According to PBEsol, PbCd2S3 [P3m1] (remark: doubtful) has an electron effective mass m* of 0.33 m_e. According to rSCAN, GaAlSTeSe [P1] has an electron effective mass m* of 0.32 m_e. According to r2SCAN+D3(BJ), monoclinic C6H6BrN [P21/m, #11] (pressure: 3 GPa) (remark: doubtful: two programs disagree under rVV10) has an electron effective mass m* of 2.76 m_e. At the r2SCAN+D3(BJ) level, wurtzite ZnS [P63mc] shows an electron effective mass m* of 0.20 m_e. When ZnS (P63mc) is measured, the electron mass is 0.28 m_e (experimental value quoted from Madelung's 1992 compilation).